We ran vdW-DF-cx on yttrium oxide (P21/m) and found that its volume per atom is 13.6 Å3/atom. Experiment gives Y2O3 (Ia-3) a volume of 15.07 Å³/atom (298 K, diffraction). When CsCl-type cobalt aluminide (P = 6 GPa) is calculated with MS2, the volume per atom is 11.0 Å3/atom.